{"formula": "KZn4(BO3)3", "sg": "#13", "xc": "r2SCAN+D3", "volume [Å³/atom]": 12.4, "lab value": "volume = 12.70 Å³/atom (diffraction)"}
{"formula": "NdPt2", "sg": "Fd-3m", "xc": "LAK", "volume [Å³/atom]": 20.3, "lab value": "volume = 18.98 Å³/atom (diffraction)"}
{"formula": "Ba2GdNbO6", "sg": "I4/m", "xc": "r2SCAN+D3", "volume [Å³/atom]": 15.2, "lab value": "volume = 15.33 Å³/atom (diffraction)"}
{"formula": "barium vanadium oxide BaV6O11", "sg": "#194", "xc": "r2SCAN+D4", "volume [Å³/atom]": 10.6}
{"formula": "CdI2-type titanium dichloride", "sg": "#164", "xc": "r2SCANh", "volume [Å³/atom]": 23.8}
{"formula": "hcp Re", "sg": "P63/mmc", "xc": "r2SCAN+rVV10", "volume [Å³/atom]": 14.6, "lab value": "volume = 14.71 Å³/atom (diffraction)"}
{"formula": "B20 RuGe", "sg": "P213", "xc": "LAK", "volume [Å³/atom]": 14.8}
{"formula": "α-cesium chloride", "xc": "r²SCAN", "volume [Å³/atom]": 35.7, "lab value": "volume = 35.04 Å³/atom (diffraction)"}
{"formula": "alpha-K2Hg3Sn2S8", "xc": "HSE", "volume [Å³/atom]": 29.2, "lab value": "volume = 27.20 Å³/atom (293 K, diffraction)"}
{"formula": "chalcopyrite zinc tin arsenide", "xc": "r²SCAN", "volume [Å³/atom]": 25.3, "lab value": "volume = 25.04 Å³/atom (diffraction)"}
{"formula": "CrAs", "sg": "Pnma", "xc": "vdW-DF3-opt2", "volume [Å³/atom]": 15.0, "lab value": "volume = 15.57 Å³/atom (diffraction)"}
{"formula": "rutile-type nickel(II) fluoride", "xc": "vdW-DF2", "volume [Å³/atom]": 12.0, "lab value": "volume = 11.12 Å³/atom (diffraction)"}